According to GGA-PBEsol, ScAl2C6 (P6/mmm) (on the lattice of ScAl2B6) has a density of states N(E) averaged over approximately EF ± 0.2 eV of 0.364 states/eV per atom.

At the r²SCAN level, tetragonal Pd4Ag3Al (I4/mmm) shows a formation energy per atom of -0.33 eV per atom.

At the GGA-PBEsol level, Mn2CoPb3 (Cmmm) (on the lattice of Mn2CoSn3) shows a magnetization M of 0.82 μ_B/atom.

According to r²SCAN, tetragonal Pu2Pd2In (P4/mbm) (remark: not the ground state) has a formation energy per atom of -0.72 eV per atom.

According to GGA-PBEsol, orthorhombic V2NiAl2B2 (Cmmm) has an atomic volume of 10.5 Å3/atom.

According to LDA+U, monoclinic ScMnCl5 (C2/c) (90° spin-spiral state) (remark: doubtful: it relaxed to a cell whose proportions differ from the given one's by over 8%) has a highest spin magnetic moment among all atomic sites of 4.514 μ_B and an energy difference ΔE with respect to the FM-initialised solution of -1.549 meV per Mn atom.

At the optB88-vdW level, rhombohedral NbV2C2 (R-3m) (same cell size and shape as HfV2C2) shows a calculated bandgap of 0.00 eV.

According to HSE06+D3, monoclinic C10H8N2 (P21/c) (uniaxial [001] strain of +3%) has a lattice parameter a of 3.910 Å, a b of 9.142 Å, a unit cell dimension c of 11.85 Å, a ρ of 1.225 g/cm3, a nearest-neighbor distance averaged over all atoms of 1.163 Å and a d_min(N–first shell) of 1.169 Å. Experiment gives C10H8N2 (P21/c) a = 3.975, b = 9.263, c = 11.591 Å (100 K, diffraction, on the paper's own axes).

At the r²SCAN level, Nb4Ge4BiSb3 (I4mm) shows a density of states N(E) averaged over approximately EF ± 0.4 eV of 0.259 states/eV per atom.

According to AM05, In4P2BiSb (Pmm2) (-1.5% uniaxial strain along [100]) (remark: doubtful: the k-mesh, or the interpolation on it, may be too coarse) has an E_strained − E_unstrained of 1.415 meV/atom and a σ_uniaxial (tensile > 0) of -0.903 GPa.

According to HSE, rhombohedral CsCuF6 (R-3) (remark: doubtful: the cell may not be fully relaxed) has a calculated bandgap of 2.90 eV.

According to GGA-PBEsol, trigonal SrTlO6Cl (P312) has a min. optical phonon freq. at Γ (imag. as negative) of -39.76 cm^-1.

At the GGA-PBEsol level, tetragonal RuRh8 (I4/mmm) ((001)-plane biaxial strain: +2%, cell clamped out of plane) shows a density of states N(E) averaged over approximately EF ± 0.2 eV of 1.170 states/eV per atom, an E_strained − E_unstrained of 21.18 meV/atom and a ⟨σ∥⟩ (tension positive) of 12.27 GPa.

According to r²SCAN, CoIrPt4Al8 (C2/m) (-2.4% biaxial strain in the (010) plane) has a lattice parameter a of 13.53 Å, a b of 4.273 Å, a unit cell dimension c of 7.092 Å, a ρ of 10.26 g/cm3, a nearest-neighbor distance averaged over all atoms of 2.473 Å and a d_min(Co–first shell) of 2.506 Å.

At the r²SCAN level, Bi2VAsO8 (I-4) shows an electron band mass of 2.24 m_0.

At the r²SCAN level, tetragonal Ba3Bi2Se7 (I4/mmm) shows a ρ of 5.736 g/cm3, a nearest-neighbor distance averaged over all atoms of 2.896 Å, a lattice parameter a of 5.442 Å, a unit cell dimension c of 27.03 Å and an average distance from the Se site to the atoms in its nearest-neighbour shell of 2.771 Å.

At the HSE level, tetragonal Y2TeO6 (I-42m) shows an atomic volume of 14.2 Å3/atom. As measured, Y2TeO6 (P212121) has a volume of 13.08 Å³/atom (293 K, diffraction).

At the r2SCAN+rVV10 level, cubic Rb2NaNF6 (Fm-3m) shows an electron band mass of 1.53 m_0.

At the GGA-PBEsol level, orthorhombic titanium diselenide (Pbcn) (same cell size and shape as PbSe2) shows an absorption edge at α = 10 μm⁻¹ of 0.877 eV, an optical reflectance for 589 nm light of 41.13 %, a RI at 589 nm of 3.190, a RI at 193 nm of 1.370 and an extinction coefficient k at 193 nm of 0.898. Experiment gives unstrained TiSe2 (P-3m1) a refractive index of 5.92.

According to MACE-MPA-0 (machine-learned potential), orthorhombic Au4NiGa (Cmmm) has a min. optical phonon freq. at Γ (imag. as negative) of 50.91 cm^-1.

At the r²SCAN level, orthorhombic TiRhPtCu (Pmmm) (pressure: 1.5 GPa) shows a lattice parameter a of 3.519 Å, a b of 3.867 Å, a unit cell dimension c of 4.029 Å, a ρ of 12.40 g/cm3, a nearest-neighbor distance averaged over all atoms of 2.614 Å and a d_min(Ti–first shell) of 2.614 Å.

According to GGA-PBEsol, rhombohedral B7As3Bi4 (R3m) has a formation energy per atom of 0.56 eV per atom.

At the PBEsol+DMFT level, Co2Ni3 (I4/mmm) (on the lattice of Rh2Ni3) shows a max. long-lived d moment (PM state) of 1.496 μ_B, a largest instantaneous d-electron local moment of 1.835 μ_B and a quasi-particle mass in units of the bare band mass of 3.948.

At the r2SCAN-L level, orthorhombic nickel monoaluminide (Pmmn) shows a density of states N(E) averaged over approximately EF ± 0.4 eV of 0.457 states/eV per atom.

According to GGA-PBEsol, Hg2TeS (P1) (+3.6% uniaxial strain along [100]) has a longest Hg bond length in the first coordination shell of 3.200 Å and a strain averaged over the two transverse directions of -0.849 %.

According to GGA-PBEsol, CmS2 (Fm-3m) has an atomic volume of 22.0 Å3/atom.

According to RPA@r2SCAN, H2Ca2O3 (P-3m1) (remark: doubtful: it includes the strain energy of another functional's geometry) has a formation energy per atom of -2.34 eV per atom.

According to HSEsol, orthorhombic aluminum arsenate (C2221) (biaxial ε∥ = -3%, (001) plane) has a calculated bandgap of 6.16 eV.

According to r2SCAN+D4, α-PbO2-type magnesium hydride (uniaxial [010] strain of +0.8%) has a harmonic mean of the directional hole effective masses of 1.209 m_0, an E_strained − E_unstrained of 0.120 meV/atom and a σ_uniaxial (tensile > 0) of 0.636 GPa.

At the HSE level, rhombohedral Ru2Ge3 (R-3c) ((10-10)-plane biaxial strain: +1%, cell clamped out of plane) shows a nearest-neighbor distance averaged over all atoms of 2.412 Å, a d_min(Ge–first shell) of 2.410 Å and a longest Ge bond length in the first coordination shell of 2.521 Å.

According to LDA, In3GaTe4 (Pmmm) has a density of states N(E) averaged over approximately EF ± 0.2 eV of 0.455 states/eV per atom.

At the GGA-PBEsol level, rhombohedral Ba2LaRuO6 (R-3) (uniaxial [1-100] strain of +0.8%) shows a highest spin magnetic moment among all atomic sites of 1.498 μ_B, an E_strained − E_unstrained of 0.025 meV/atom and a σ_uniaxial (tensile > 0) of 0.531 GPa. Experimentally, unstrained Ba2LaRuO6 (P-1) has an ordered moment of 1.96 μB (powder, for Ru, neutron diffraction).